Calculated properties

Q: What does PBEsol give for Mg6SiO8 (P6_3mc, #186) (remark: doubtful)?
A: The reciprocal of the direction-averaged inverse hole effective mass is 4.382 m_e.

Q: What does LDA give for WMoTe4 (Pmma, #51) (remark: doubtful: it includes the strain energy of another functional's geometry)?
A: The ΔHf is -0.14 eV per atom.

Q: What does LDA give for CoAgCu (Imm2, #44) (at 3 GPa)?
A: The DOS within ~0.2 eV of EF is 1.419 states/eV per atom, the Fermi-surface average of vF is 2.183 10⁵ m/s, the electron spin polarization in an energy window around EF is -75.98 % and the max. atomic spin moment ms is 1.457 Bohr magnetons.

Q: What does PBEsol give for TiTa8AlC6 (P-6m2, #187) (+2.4% biaxial strain in the (0001) plane)?
A: The average volume per atom is 13.2 A^3/atom.

Q: What does PBEsol give for stannite-type copper cadmium tin sulfide (+2.4% biaxial strain in the (001) plane, other dimensions held)?
A: The calculated energy band gap is 0.00 eV.
As measured, unstrained Cu2CdSnS4 (tetragonal, I-42m) has a band gap of 1.4 eV.

Task: estimate the rigid-ion Morse (force field) result for Ba2ZrTiO6 (P4mm, #99).
Answer: average volume per atom 13.9 A^3/atom

Task: estimate the PET-MAD-S 1.6 (machine-learned potential) result for BaHfGe2Cl (Cc, #9) (-2.4% uniaxial strain along [100]).
Answer: average volume per atom 25.3 A^3/atom

Task: estimate the PBEsol result for YSc2In2N5 (R-3m, #166) (-1% uniaxial strain along [1-100]).
Answer: average volume per atom 12.3 A^3/atom

Task: estimate the PBEsol result for Ti3W3Ru7 (R3m, #160) (-2.4% biaxial strain in the (0001) plane).
Answer: DOS within ~0.4 eV of EF 1.155 states/eV per atom, ΔE vs. the undeformed cell 26.48 meV/atom and ⟨σ∥⟩ (tension positive) -12.38 GPa

Q: What does MACE-MPA-0 (machine-learned potential) give for InScTe3 (Cc, #9) (remark: doubtful: it relaxed to a cell whose proportions differ from the given one's by over 8%)?
A: The average volume per atom is 37.7 A^3/atom.

Q: What does PBE give for K2LuCuI6 (Fm-3m, #225)?
A: The average volume per atom is 40.3 A^3/atom.

Q: What does PBE give for ErPrCo6 (R3m, #160) (remark: 4f levels left out)?
A: The calculated lowest unoccupied minus highest occupied band energy on the Brillouin-zone sampling grid (can exceed the band gap, 0 if smaller than 0.1 eV) is 0.00 eV.

Task: estimate the HSE06 result for In3GaAlSb5 (P1, #1) (P1 order with 40% unlike pairs) (remark: doubtful: it includes the strain energy of another functional's geometry).
Answer: relative energy vs. the Cm ordering with 37% heteroatomic pairs 0.345 meV/atom

Q: What does PET-OMAD-S (machine-learned potential) give for nitratine (sodium nitrate) (R-3c, #167) (-1.2% biaxial strain in the (0001) plane)?
A: The ΔE vs. the undeformed cell is 0.744 meV/atom and the ⟨σ∥⟩ (tension positive) is -0.791 GPa.

Task: estimate the PBE result for alpha-sodium aluminate (+2.4% biaxial strain in the (0001) plane).
Answer: relative permittivity εr (electronic contribution, averaged over directions) 3.030, polarization-averaged long-wavelength refractive index 1.741 and birefringence n∥ − n⊥ relative to the optic axis -0.087
As measured, unstrained NaAlO2 (Pna21) has a refractive index of 1.566 (at 589 nm).

Q: What does r²SCAN give for CrPb2O5 (C2/m, #12) (+0.8% uniaxial strain along [100])?
A: The ΔE vs. the undeformed cell is 0.223 meV/atom and the uniaxial stress (tension positive) is 0.560 GPa.

Q: What does PBEsol give for cobalt aluminide (P2_13, #198)?
A: The DOS within ~0.2 eV of EF is 0.776 states/eV per atom.

Q: What does PBE+D3(BJ) give for silica (Pna2_1, #33) (+1.5% biaxial strain in the (001) plane)?
A: The electron effective mass m* is 0.56 m_e.
Experimentally, SiO2 (amorphous) has an electron mass of 0.5 m_e (film, tunnelling effective mass, thermally grown thin oxide, Fowler-Nordheim tunnelling).

Task: estimate the LAK result for AlNbRu6 (P4/mmm, #123) (+2.4% biaxial strain in the (001) plane).
Answer: DOS within ~0.2 eV of EF 1.299 states/eV per atom

Task: estimate the PET-OMat-S (machine-learned potential) result for Cs2Fe3ZrF12 (R-3m, #166).
Answer: second-order elastic constant C44 16.05 GPa, Poisson's ratio from the Hill-averaged bulk and shear moduli 0.281, longitudinal sound velocity vl (polycrystalline) 3.728 km/s, S-wave velocity of the polycrystalline material 2.056 km/s and θD^el 258.1 K

Q: What does PW91 give for wurtzite GaAs (P63mc) (+1.5% uniaxial strain along [0001]) (remark: without LO-TO splitting)?
A: The highest phonon wavenumber at q = 0 (without LO–TO splitting) is 252 cm^-1.
As measured, GaAs (P63mc) has a highest zone-centre phonon of 267 cm⁻¹ (nanostructure, Raman scattering at room temperature).

Q: What does PBE give for GaAl2N3 (Cm, #8) (+2% uniaxial strain along [100])?
A: The average volume per atom is 11.1 A^3/atom.

Q: What does LDA give for Pt3Se4Te2 (P3m1, #156)?
A: The average volume per atom is 20.5 A^3/atom.

Task: estimate the PBEsol result for InAlNSb (Pmm2, #25) (remark: without LO-TO splitting).
Answer: highest phonon wavenumber at q = 0 (without LO–TO splitting) 728 cm^-1